DFT results

SCAN run on zinc(II) iodide (P42/nmc, No. 137), two-dimensional crystal, 1 ML finished: calculated smallest direct gap = 3.361 eV [experiment: bulk ZnI2 (I41/acd): band gap = 4.75 eV]
LDA run on GeSi5 (010) surface (Imm2, No. 44), 11.6 Å layer with hydrogen surface passivation finished: ionization energy = 4.69 eV
SevenNet-l3i5 (machine-learned potential) run on Hf3ZrO8 (I-42m, No. 121), neutral zirconium antisite on the hafnium site (Zr_{Hf}) (site 1 of 2), 24-atom supercell, referenced to the pure elements finished: formation enthalpy = 0.61 eV
GGA-PBE run on BaSrHf2O6 (Cmmm, No. 65), nitrogen on the oxygen site (N_{O}) (site 2 of 3), 8.33% N doping finished: net spin magnetization integrated over the cell = 1 Bohr magnetons, largest on-site spin moment = 0.588 Bohr magnetons
PBEsol+D3(BJ) run on BiSbI6 (R3) finished: mh* (harmonic average over directions) = 1.232 m₀
HSEsol run on CaCdBr4 (C2/m, No. 12), two-dimensional crystal, 2 ML finished: ionization energy = 8.22 eV
PBE+D2 run on bcc elemental potassium (111) surface, thickness t = 12.2 Å finished: calculated band gap = 0.00 eV [experiment: bulk K (Im-3m): band gap = 0 eV (a metal, no gap)]
PET-OMat-S (machine-learned potential) run on Pt2Ge (I4/mmm) finished: volume = 17.1 A^3/atom
r²SCAN run on PdNb2O3S3 (Cm, No. 8), two-dimensional crystal, 1 ML finished: density of states N(E) averaged over approximately EF ± 0.2 eV = 0.131 states/eV per atom
GGA-PBEsol run on cesium hexaiodozirconate (111) surface (Fm-3m, No. 225), thickness t = 20.0 Å finished: average distance from each atom to its closest neighbor = 3.103 angstrom, distance between the top and bottom atomic planes of the slab = 16.64 angstrom, minimum nearest-neighbour distance = 2.833 angstrom
r²SCAN+D3(BJ) run on Na3Li3Cl4Br2 (C2/m, No. 12) (remark: doubtful: it includes the strain energy of another functional's geometry) finished: Li3Cl2Br–Na3Cl2Br mixing energy (Immm endmembers as reference) = 17.87 meV atom⁻¹
HSE06@PBE run on GaAl3P2As2 (P1, No. 1), neutral aluminum antisite on the gallium site (Al_{Ga}), supercell size: 32 atoms finished: calculated largest gap near EF = 2.111 eV, calculated ε(lowest unoccupied) − ε(highest occupied) = 2.111 eV
GGA-PBEsol run on HfRhGe (P-62m, No. 189) finished: volume = 16.1 A^3/atom
r²SCAN+D3(BJ) run on CdMgAlGa3O8 (R3m, No. 160) (remark: doubtful: it includes the strain energy of another functional's geometry) finished: formation enthalpy = -2.35 eV per atom
SevenNet-0 (machine-learned potential) run on hafnium zirconate (Pmmm, No. 47) finished: formation enthalpy = -3.45 eV per atom
HSE06@PBE run on WMoSe4 (Pmmn, No. 59), two-dimensional crystal, 1 ML finished: conduction band minimum below the vacuum level = 3.27 eV
GGA-PBEsol run on TiTaSi2 (100) surface (Immm, No. 71), thickness t = 8.9 Å (remark: doubtful: it includes the strain energy of another functional's geometry) finished: specific surface energy = 2.32 J/m^2
r²SCAN+rVV10 run on Hf2PSeSCl, two-dimensional crystal (remark: doubtful: it includes the strain energy of another functional's geometry) finished: mixing energy relative to isostructural Hf2PS2Cl and Hf2PSe2Cl sheets = -0.925 meV atom⁻¹
GGA-PBEsol run on Hf2Pt2SeS7, two-dimensional crystal (remark: doubtful) finished: ionization energy = 6.03 eV
r²SCAN run on CoNiCu (100) surface (I4mm, No. 107), thickness t = 4.9 Å finished: density of states N(E) averaged over approximately EF ± 0.2 eV = 0.820 states/eV per atom, spin polarization near the Fermi level = -56.18 %, largest on-site spin moment = 2.076 Bohr magnetons
GGA-PBE run on TiRe (Cmmm), (010) surface, 9.1 Å film finished: vacuum work function = 4.77 eV
GGA-PBE run on MgInAlO4 (R3m, No. 160) finished: mh* (harmonic average over directions) = 2.551 m₀
r²SCAN run on Si4Ge3Sn (P3m1, No. 156), neutral vacancy on the germanium sublattice (V_{Ge}) (site 2 of 3), 32-atom supercell, referenced to the pure elements finished: formation enthalpy = 2.71 eV
GGA-PBEsol run on In2WO6 (001) surface (P42/mnm, No. 136), thickness t = 19.3 Å finished: calculated smallest direct gap = 1.244 eV